DFT results

[DFT-r2SCAN] NbGeAs (No. 129): density = 7.82 g/cm³, cohesive energy = 4.90 eV/atom, states at Fermi level = 0.309 per eV per atom
[DFT-r2SCAN] intermetallic Nb₅Ga₁₃ (No. 65): magnetic moment = 0.00 μB/atom
[DFT-r2SCAN] scandium nitride (Sc₂N) (No. 164): density = 3.57 g/cm³, energy above competing phases = 50 meV/atom, cohesive energy = 5.70 eV/atom, states at Fermi level = 0.44 per eV per atom
[DFT-r2SCAN] nitrate of potash (KNO₃) (No. 194): volume = 15.4 Å³/atom [measured: KNO3 (R3m): volume = 15.53 Å³/atom (298 K, diffraction)]